Simulation summary

[SevenNet-0 (machine-learned potential)] Ni₂Pt₂Co₂RuMn in No. 123, -2.4% (001) biaxial strain (remark: doubtful: it relaxed to a cell whose proportions differ from the given one's by over 8%): volume per atom = 13 Å³ per atom
[MACE-MPA-0 (machine-learned potential)] LaRbSi₂O₆ in No. 123: volume per atom = 11 Å³ per atom
[PET-OMat-S (machine-learned potential)] MoCrO₆ in No. 123: volume per atom = 13 Å³ per atom
[SevenNet-l3i5 (machine-learned potential)] MnCdSeTe in No. 8, under uniaxial strain of +0.75% in the [100] direction: volume per atom = 31 Å³ per atom
[PBEsol] MgLa2O4 in I4/mmm: volume per atom = 13 Å³ per atom
[PBEsol] HfSi₂ in No. 225: volume per atom = 20 Å³ per atom [lab value: HfSi2 (Cmcm): volume 16.23 Å³/atom (diffraction)]
[PET-MAD-S 1.6 (machine-learned potential)] In₂PdLi in No. 225: volume per atom = 18 Å³ per atom
[PBEsol] AgBSi in P63/mmc, at 7.5 GPa: volume per atom = 13 Å³ per atom
[PBEsol] SrVP2 in Cmce: volume per atom = 22 Å³ per atom
[rev-vdW-DF2] AlSbNP in No. 156: volume per atom = 19 Å³ per atom
[PET-OMAD-S (machine-learned potential)] PtAu3Sn4 in P2/m: volume per atom = 22 Å³ per atom
[PET-OMat-S (machine-learned potential)] ordered Sn₀.₀₆₂₅Ge₀.₉₃₇₅ in No. 156: volume per atom = 25 Å³ per atom
[PBE] WIrO₅ in No. 38: volume per atom = 13 Å³ per atom
[PET-OMat-S (machine-learned potential)] TiSi in No. 65, +3% (100) biaxial strain: volume per atom = 15 Å³ per atom
[PBEsol] CoLa₂O₄ in No. 139: volume per atom = 13 Å³ per atom [lab value: CoLa2O4 (Cmce): volume 13.50 Å³/atom (diffraction)]
[PET-OMat-S (machine-learned potential)] ZnAuLa₂ in No. 123, +1.6% (001) biaxial strain: volume per atom = 27 Å³ per atom
[PBEsol] PtCo2Si6 in Immm: volume per atom = 14 Å³ per atom
[r2SCAN] cubic AlSb: volume per atom = 30 Å³ per atom [lab value: volume 28.86 Å³/atom (diffraction)]
[PET-MAD-S 1.6 (machine-learned potential)] Ba4Ti2PtO10 in Cmce, +1% uniaxial strain along [010]: volume per atom = 15 Å³ per atom [lab value: unstrained Ba4Ti2PtO10 (Cmce): volume 14.81 Å³/atom (diffraction)]
[rev-vdW-DF2] NbMo₃S₅Se₃ in No. 156: volume per atom = 19 Å³ per atom
[RPBE] Al₃Ga₃P₅As in No. 156, +0.5% (0001) biaxial strain: volume per atom = 22 Å³ per atom
[rigid-ion Morse (force field)] ordered Zr₀.₅Ti₀.₅O₂ in No. 65, -1% (001) biaxial strain: volume per atom = 11 Å³ per atom
[rev-vdW-DF2] AlBNP in P3m1: volume per atom = 13 Å³ per atom
[PBEsol] beta-brass (CuZn) in Pm-3m, -1.2% biaxial strain in the (110) plane: volume per atom = 12 Å³ per atom [lab value: unstrained CuZn (Pm-3m): volume 12.77 Å³/atom (diffraction)]